According to r²SCAN, CaAuSb in P63mc (+1.2% uniaxial strain along [1-100]) has a lattice constant a of 4.686 Å, a lattice constant c of 8.016 Å, a density of 7.886 g/cm³, a mean distance to the nearest neighbour of 2.880 Å, a shortest distance from Au to its first shell of neighbours of 2.732 Å and a longest distance from Au to its first shell of neighbours of 3.525 Å.

At the HSE level, LaAuZnGa2 in I-4m2 shows a volume of 20 Å³/atom.

According to HSE, L12 TaCo3 has a volume of 12 Å³/atom. As measured, TaCo3 (Pm-3m) has a volume of 12.36 Å³/atom (diffraction).

At the PBEsol+SOC level, Mn4Pd4Ge in I4/mmm (remark: not the ground state) shows a computed band gap of 0.0 eV.